Computed values

ε-gallium(II) selenide; r²SCAN+rVV10; ρ 5.02 g/cm^3; formation energy with respect to competing phases -90 meV/atom; cohesive energy (E_coh) 3.53 eV/atom [experimental value: GaSe (hexagonal, layered): density 5.03 g/cm³]
NiAs-type titanium(II) sulfide; r²SCAN+rVV10; titanium quadrupole asymmetry parameter 0.00; CQ(⁴⁹Ti) 7.35 MHz
Ag₂AlBS₄ in I4̄2m; r²SCAN; highest zone-centre vibrational wavenumber excluding the longitudinal-optical (LO) shift 641 cm⁻¹; ν (strongest IR line) 409 cm⁻¹; IR intensity ratio I_max/ΣI 36 %; integrated intensity of the strongest infrared band 1160 km/mol per formula unit; ΣI_IR/V (all modes) 21.41 km/mol per Å³
Ra2Hg2Pb in Immm; r²SCAN+rVV10; net magnetization 0.00 μB/atom
GaInLi in Pmma; PBEsol; net magnetization 0.00 μB/atom
GeP₄Sn in Pnma; r²SCANh; formation energy from the elements 0.04 eV/atom
MoO₇Te₂ in Pmn2₁; G0W0 from r²SCAN (with r²SCAN's spin-orbit coupling added); smallest direct bandgap in single-shot GW (G₀W₀) with spin–orbit effects 4.72 eV; smallest vertical gap minus band gap by single-shot GW including spin-orbit effects 0.27 eV
AuCaIn₂ in Cmcm; r²SCAN; V/N 23.6 A^3/atom [experimental value: volume 23.29 Å³/atom (diffraction)]
MgCdF4 in Cmc21; r²SCAN; net magnetization 0.00 μB/atom
LiSbTeO6 in R3; r²SCAN; net magnetization 0.00 μB/atom
Al₅Ni₂Zr in I4/mmm; PBEsol; smallest principal value of the phonon-limited resistivity tensor at 300 K 11.55 μΩ-cm; maximum-to-minimum directional resistivity ratio 2.20; electron-phonon resistivity at 77 K in the Ziman approximation 1.67 μΩ-cm; phonon-limited TCR at 300 K 0.385 % per K; electron momentum relaxation time at 300 K (Drude model) 20.5 fs; ħω_p (PBEsol) 4.11 eV
Ca(ClO2)2 in P-1; r²SCAN+rVV10; frequency of the softest optical mode at the Brillouin-zone center 80 cm⁻¹; highest optical phonon frequency for q → 0 including the nonanalytic term 893 cm⁻¹
lead hafnate (PbHfO₃) in R3̄c; r²SCAN+rVV10; net magnetization 0.00 μB/atom
Li4Sr3Ge2N6 in C2/m; r²SCAN; net magnetization 0.00 μB/atom
AgH₂Pd₂ in P3m1; linear response in PBEsol; electron-phonon coupling constant λ 0.37
Cl₂Cu₄La₅O₄P₄ in I4/mmm; PBEsol; average linear CTE at 300 K from full quasi-harmonic PBEsol calculations 16.5 10⁻⁶/K; proportion of the expansion from γ > 0 modes offset by γ < 0 modes at 300 K in PBEsol 0.0 %; squared average CLTE at 300 K multiplied by the bulk modulus at 0 K (DFT-PBEsol) 19.1 J/(m³ K²)
niobium tin carbide MAX phase; r²SCAN; hyperbolic bandwidth 0.00 eV; C* value in CIELAB colour space 5; L* 73; colour coordinate a* 4; b* (yellowness/blueness) -1; smallest eigenvalue of the plasma frequency tensor 4.25 eV
As₂Ca₄Ga₂S₃ in P6̄m2; r²SCAN; V/N 23.2 A^3/atom
GePdSe in Pmn2₁; r²SCAN+rVV10; V/N 19.1 A^3/atom
AgAuNa₄ in P4/mcc; r²SCAN; formation energy from the elements -0.15 eV/atom
MgPt3 in Pm-3m; r²SCAN; formation energy from the elements -0.63 eV/atom [experimental value: formation enthalpy -0.4612 eV/atom (powder, 298 K, solution calorimetry in tin)]
As₄Na₇Ta in Pmn2₁; r²SCAN+rVV10; net magnetization 0.00 μB/atom
KLuInF7 in Amm2; r²SCAN; computed bandgap 5.09 eV
RbCuTiTe3 in C2221; r²SCAN; electronic dielectric constant 6.68; frequency of the softest optical mode at the Brillouin-zone center 16 cm⁻¹; highest optical phonon frequency for q → 0 including the nonanalytic term 331 cm⁻¹
double perovskite strontium aluminum tantalate in Fm3̄m; r²SCAN; electronic dielectric constant 4.02; frequency of the softest optical mode at the Brillouin-zone center 47 cm⁻¹; highest optical phonon frequency for q → 0 including the nonanalytic term 868 cm⁻¹; average polar-mode frequency ⟨ω⟩ 198 cm⁻¹
BiF₆Tl in R3̄; HSE06; computed Eg^dir 3.12 eV
RbCo2P2 in I4/mmm; r²SCAN; formation energy from the elements -0.57 eV/atom
β-mercury(II) iodide; the Wannier-Mott model (on r²SCAN's masses and permittivity); Wannier-Mott exciton radius 7.2 Å; Eb (Wannier-Mott) 0.186 eV
Ac₂RaS₃Te₃ in Pmmn; r²SCAN+rVV10; plasma frequency anisotropy ωp,mid/ωp,max along the principal axes 0.96
spinel Al₂MgSe₄; the Wannier-Mott model (on r²SCAN's masses and permittivity); Wannier-Mott exciton radius 15.5 Å; Eb (Wannier-Mott) 0.077 eV
Br₂I₂SeSn₃ in P3̄m1; r²SCAN+rVV10; computed bandgap 0.95 eV
BF₅Mg in Cmc2₁; r²SCAN+rVV10; net magnetization 0.00 μB/atom